orthorhombic Ag2CuAl4(010) in Imm2, 9.6 Å film | mBEEF (remark: doubtful: the cell's symmetry or starting geometry may have kept it from a lower structure) | density of electronic states g(E) within roughly 0.2 eV on either side of the Fermi level 0.386 states/eV per atom
trigonal TiMnCrO6 in P312 | EV93 (remark: not the ground state) | total magnetic moment per atom 0.56 Bohr magnetons per atom
Cs2SnCl4Br2 in I4/mmm | evGW0@r2SCAN | calculated gap between the highest occupied and lowest unoccupied levels 5.007 eV
triclinic Rb2Cd2OSe2 in P-1 | HSE06 hybrid DFT | lattice parameter a 13.30 Å | lattice constant b 4.309 Å | c lattice constant 7.936 Å | crystal density 4.870 g/cm^3 | avg. NN distance rNN 2.533 Å | mean separation ⟨d⟩ between rubidium and its 2 closest neighbors 2.992 Å
hexagonal Zr5Sb3Se in P6_3/mcm, Bi replacing Sb (Bi_Sb), 1 in 12 | r2SCAN meta-GGA | lattice parameter a 8.570 Å | c lattice constant 6.127 Å | mean dopant-site bond length (CN = 13) 3.267 Å | relative change in mean atomic volume 0.464 %
tetragonal ScRhNi2B in P4/mmm | r2SCAN meta-GGA | density of electronic states g(E) within roughly 0.4 eV on either side of the Fermi level 0.598 states/eV per atom
hexagonal Mn3Ni(0001) in P6_3/mmc, 3.9 Å film | MEAM (force field) | surface energy per unit area 1.44 J/m2
monoclinic Cu4Zn2SnPbS8 in Pm | DFT (PBEsol) | mean atomic volume 19.8 Å^3/atom
monoclinic SrAu8Ag3 in Cm, Li replacing Ag (Li_Ag) (next to 4 Ag and 12 Au), 11.1% Li | r2SCAN meta-GGA | density of electronic states g(E) within roughly 0.4 eV on either side of the Fermi level 0.231 states/eV per atom
Sn3Te2S2 in P-1, Se substituting for Te, 1 in 10 | HSE06 hybrid DFT | density of electronic states g(E) within roughly 0.4 eV on either side of the Fermi level 0.303 states/eV per atom
triclinic SrHgAs2O7 in P-1, N replacing O (N_O) (site 4 of 7), 1 in 28 | DFT (PBEsol) | net magnetic moment of the simulation cell (spin only) 1 μB | maximum spin magnetic moment on a single atom 0.582 μB
hexagonal Sc2ZrAl6 in P6/mmm | r2SCAN+rVV10 | mean atomic volume 18.0 Å^3/atom
C54 RuAl2(010), 12.0 Å film | HSE06 hybrid DFT | calculated band gap 0.00 eV; vs measured: bulk RuAl2 (Fddd): band gap 0.3 eV (polycrystal, 95% dense, Arrhenius fit of resistivity above 500 K)
La3AgO6 in P2/m, Ra substituting for La (6-fold site), 1 in 12 | mBEEF | net magnetic moment of the simulation cell (spin only) 0.956 μB | maximum spin magnetic moment on a single atom 0.112 μB
Rh3CoAl4 in P4/mmm | DFT-LDA | total magnetic moment per atom 0.00 Bohr magnetons per atom
monoclinic CaLa5Au6 in C2/m, neutral Ca self-interstitial (Ca_i), 24-atom cell, from the pure elements | DFT (PBEsol) | energy of formation 1.75 eV
orthorhombic Pd3Bi(100) in Pmma, 11.7 Å film | DFT (PBEsol) | vacuum work function 4.64 eV
Au13Ag3 in Amm2 | r2SCAN meta-GGA | lattice parameter a 8.304 Å | lattice constant b 8.259 Å | c lattice constant 8.165 Å
ScInCrF6 in C2, (100) surface, 5.8 Å film | HSE06 hybrid DFT | valence band maximum below the vacuum level 5.85 eV
tetragonal disodium chromate (Na2CrO4) in I-42m, neutral Cr antisite on the Na site (Cr_Na), 28-atom cell, from the pure elements | DFT (PBEsol) | energy of formation 1.64 eV
tetragonal dizirconium silicide (Zr2Si) in I4/mcm, Ir replacing Zr (Ir_Zr), 1 in 16 | TM | density of electronic states g(E) within roughly 0.4 eV on either side of the Fermi level 0.605 states/eV per atom
monoclinic MgZnBi in C2/m | rVV10 (remark: without LO-TO splitting) | ω_max(Γ) 210 1/cm
hexagonal Nb3GaC2 in P6_3/mmc, Zn replacing Ga (Zn_Ga), 1 in 8 | HSE06 hybrid DFT (remark: doubtful: the cell isn't fully relaxed) | density of electronic states g(E) within roughly 0.4 eV on either side of the Fermi level 0.233 states/eV per atom
trigonal ScAgGa in P31m | r2SCAN meta-GGA | density of electronic states g(E) within roughly 0.4 eV on either side of the Fermi level 0.449 states/eV per atom
trigonal RbPtO6I in P312 | TM (remark: doubtful: it includes the strain energy of another functional's geometry) | E_f -0.84 eV per atom
monoclinic ordered Mg0.4Zn0.6S0.2Se0.8 in Cm | HSE06 hybrid DFT | E_f -1.10 eV per atom
orthorhombic BeCdSe2(100) in Pna2_1, 6.7 Å film | HISS | valence band maximum below the vacuum level 6.77 eV
tetragonal PbGe3 in I-42d | r2SCAN meta-GGA | E_f 0.14 eV per atom
Pt5PdGe2Si in Cm, neutral Pt-on-Ge antisite, 27-atom cell | r2SCAN+D3(BJ) | density of electronic states g(E) within roughly 0.4 eV on either side of the Fermi level 0.382 states/eV per atom
SnGe7C2 in I-4m2, (100) surface, 3.7 Å film | HSE06 hybrid DFT | calculated band gap 0.00 eV
tetragonal SrMgAlSn2 in I-4m2, Sb replacing Sn (Sb_Sn), 1 in 10 | DFT (PBEsol) | density of electronic states g(E) within roughly 0.4 eV on either side of the Fermi level 0.362 states/eV per atom
trigonal Sr3Fe2SnO9 in P-3m1 | MACE-MPA-0 (machine-learned potential) | mean atomic volume 12.7 Å^3/atom